Formula & Symmetry & Case & Functional & Remark & Result & expt. \\
\hline
InAg$_{3}$ & I4/mmm & - & OFR2 & doubtful: the k-mesh, or the interpolation on it, may be too coarse & density of states within about 0.4 eV of the Fermi level 0.305 states/eV per atom & - \\
CsBrF$_{6}$ (caesium hexafluorobromate) & R-3m & - & DFT (PBEsol) & - & volume 18.7 Å³ per atom & CsBrF6 (R-3): volume 17.48 Å³/atom (diffraction) \\
Sn$_{5}$S$_{2}$Se$_{8}$ & C2/m & freestanding sheet, layer number N = 1 & rev-vdW-DF2 & - & hole mass (harmonic mean over directions) 0.386 m_e & - \\
Sn$_{2}$Ir$_{2}$Ba & Cmme & Pt$_{Ir}$ (4-fold site), 1/12 substitution & DFT (r2SCAN) & - & substitution energy -0.63 eV & - \\
stannite SnCdCu$_{2}$Te$_{4}$ & - & Se$_{Cd}$, 1/4 substitution & DFT (r2SCAN) & - & theoretical widest gap near the Fermi level 0.299 eV; theoretical gap between filled and empty levels 0.299 eV & - \\
InRh$_{7}$ & Fm-3m & Cd$_{In}$, 1/4 substitution & MS0 & doubtful: it includes the strain energy of another functional's geometry & substitution energy 1.12 eV & - \\
alpha-Cu$_{2}$BaS$_{2}$(0 0 1) slab & - & 20.4-Å-thick slab & DFT (r2SCAN) & - & mean distance to the nearest neighbour 2.461 Å; distance between the film's outermost nuclei 18.74 Å; shortest distance between two atoms 2.211 Å & - \\
Al$_{3}$PtHf$_{3}$Ge$_{2}$(10-10) slab & P-62m & 17.6-Å-thick slab & hybrid DFT (HSE06) & - & density of states within about 0.2 eV of the Fermi level 0.410 states/eV per atom & - \\